Calculated properties

Formula, Space group, Case, Functional, Remark, Result, experimental value
tetragonal Sr2ScNbO6, P4/mmm, -, GGA-PBEsol, -, mass density 5.167 g/cm^3; average nearest-neighbor distance ⟨dNN⟩ 2.126 Å, -
rhombohedral TiVO3, R-3, "biaxially strained by +2% in the (0001) plane, cell otherwise fixed", GGA-PBE, not the ground state, average nearest-neighbor distance ⟨dNN⟩ 2.010 Å; smallest first-neighbour distance of titanium 1.996 Å; longest Ti–X distance (X = first-shell neighbor) 2.117 Å, -
orthorhombic VPF, Cmmm, -, GGA-PBEsol, not the ground state, formation energy per atom -1.2 eV/atom, -
monoclinic HfTa2W2Cr, C2/m, -, r²SCAN, -, volume per atom 17 Å³/atom, -
orthorhombic ordered Mg0.2Zn0.8O, Imm2, uniaxial strain ε = +1.2% along [010], r²SCAN, doubtful, harmonic mean of the directional hole effective masses 0.721 mₑ, -
rock salt tantalum monocarbide, -, -, AM05, -, electronic density of states near the Fermi level (within about 0.2 eV) 0.306 states/eV per atom; Fermi velocity averaged over the Fermi surface 9.859 10⁵ m/s; Voigt–Reuss–Hill shear modulus 230.0 GPa; E_Hill 565.9 GPa; single-crystal elastic constant C11 784.5 GPa; single-crystal elastic constant C12 132.1 GPa, "shear modulus 221 GPa, Young's modulus 560 GPa, C11 550 GPa (B1, single crystal, neutron data), C12 150 GPa (B1, single crystal, neutron data)"
rhombohedral InGaSbAs, R3m, -, SevenNet-0 (machine-learned potential), -, volume per atom 30 Å³/atom, -
rutile (titania), -, -1.5% equibiaxial strain in (001), GFN1-xTB (tight binding), -, wavenumber of the lowest-lying optical phonon at the Brillouin zone centre (negative if imaginary) -182.2 cm^-1, -
orthorhombic IrNiSi2, Pmn2_1, -, r²SCAN+rVV10, doubtful: it includes the strain energy of another functional's geometry, formation energy per atom -0.6 eV/atom, -
trigonal TiSiC2, P3m1, "P3m1-type order, 12% pairs of dissimilar atoms", PET-OMAD-S (machine-learned potential), -, ΔE relative to the P3m1 ordered structure (25% unlike pairs) -21.70 meV atom⁻¹, -
trigonal HfZr2CN2, P3m1, -, MACE-MPA-0 (machine-learned potential), -, volume per atom 12 Å³/atom, -
monoclinic HfNbO4, Pc, -, MS2, -, electronic density of states near the Fermi level (within about 0.4 eV) 0.394 states/eV per atom, -
monoclinic NbW3Se6Te2, Pm, uniaxial strain ε = -1.6% along [010], optB88-vdW, -, volume per atom 23 Å³/atom, -
moncheite (platinum ditelluride), -, -, DFT-LDA, -, electronic density of states near the Fermi level (within about 0.2 eV) 0.415 states/eV per atom; Fermi velocity averaged over the Fermi surface 5.913 10⁵ m/s, -
hexagonal WSeTe, P6_3mc, -2.25% equibiaxial strain in (0001), PBE+D3(BJ), without LO-TO splitting, highest Γ-point phonon frequency 285 cm^-1, -
alpha-potassium hydrogen fluoride, -, uniaxial strain ε = -1.5% along [100], GGA-PBE, -, wavenumber of the lowest-lying optical phonon at the Brillouin zone centre (negative if imaginary) 100.4 cm^-1; mean high-frequency relative permittivity 1.878; direction-averaged n(0) 1.370, "unstrained KHF2 (I4/mcm): refractive index 1.342 (single crystal, at 589 nm, along c)"
monoclinic ordered SnS1.25Se0.75, Cm, "Cm-type order, 33% pairs of dissimilar atoms", DFT-LDA, doubtful: it includes the strain energy of another functional's geometry, formation energy per atom -0.4 eV/atom, -
cubic Rb2GdAgI6, Fm-3m, -, PBE+U, -, volume per atom 45 Å³/atom, -
příbramite (copper antimony diselenide), Pnma, +1.2% equibiaxial strain in (010), GGA-PBE, -, longest Se–X distance (X = first-shell neighbor) 2.767 Å; strain perpendicular to the (010) plane -0.737 %, -
hcp cobalt, -, +3.6% equibiaxial strain in (0001), DFT-LDA, -, electronic density of states near the Fermi level (within about 0.2 eV) 0.921 states/eV per atom; spin polarisation near the Fermi level -53.23 %; largest on-site spin moment 1.605 μ_B, "unstrained Co (P63/mmc): ordered moment 1.71 μB (powder, for Co)"
ordered In0.5Ga0.5Te, -, ultrathin sheet, GGA-PBEsol, -, lattice parameter a 4.153 Å; average nearest-neighbor distance ⟨dNN⟩ 2.673 Å; vertical height h between the lowest and highest atoms 5.285 Å, -
tetragonal MnFe2Ni, P4/mmm, uniaxial strain ε = +2% along [001], CHGNet 0.3.0 (machine-learned potential), -, strain energy 0.995 meV atom⁻¹; uniaxial stress (tension positive) 1.342 GPa, -
cubic BZO, -, -, GGA-PBEsol, -, mass density 6.290 g/cm^3; average nearest-neighbor distance ⟨dNN⟩ 2.263 Å; lattice parameter a 4.180 Å; average of the 6 shortest interatomic distances from the Zr site 2.090 Å, "density 6.26 g/cm³ (pycnometry), a = 4.192 Å (cubic perovskite, powder, 300 K, X-ray diffraction)"
tetragonal KLaIrO4, I4mm, -, WC, doubtful: it includes the strain energy of another functional's geometry, formation energy per atom -1.9 eV/atom, -
cubic CuO (copper(II) oxide), Fm-3m, P = 12 GPa, r²SCAN, -, DOS(EF) 0.677 states/eV per atom; Fermi velocity averaged over the Fermi surface 4.920 10⁵ m/s, -
orthorhombic KVOS, Pmm2, keeping the KVOSe lattice, r²SCAN, -, electronic density of states near the Fermi level (within about 0.2 eV) 0.221 states/eV per atom; Fermi velocity averaged over the Fermi surface 2.587 10⁵ m/s; spin polarisation near the Fermi level 100 %; largest on-site spin moment 1.908 μ_B, -
tetragonal Ag2AlInTe4, I-4, -, HSE06@PBE, -, calculated direct band gap 1.391 eV, -
orthorhombic Mg3SSe2, Imm2, -, DFT-LDA, -, bulk elastic modulus 52 GPa, -
C15 NaPt2, Fd-3m, P = 2.5 GPa, GGA-PBE, -, volume per atom 18 Å³/atom, NaPt2 (Fd-3m) at ambient pressure: volume 17.45 Å³/atom (diffraction)
TiTa3Co8, P-4m2, -1% biaxial strain in the (001) plane, GGA-PBEsol, -, electronic density of states near the Fermi level (within about 0.4 eV) 1.382 states/eV per atom; spin polarisation near the Fermi level -9.57 %; largest on-site spin moment 0.297 μ_B; avg. in-plane stress (+ = tension) -4.427 GPa, -
KLaZrTiO6, I-4, -1.5% biaxial strain in the (001) plane, LAK, -, calculated E_gap 3.4 eV, -
tetragonal ordered CdSe0.5S0.5, P-4m2, uniaxial strain ε = +1% along [100], PBE+D3(BJ), -, harmonic mean of the directional hole effective masses 0.220 mₑ, -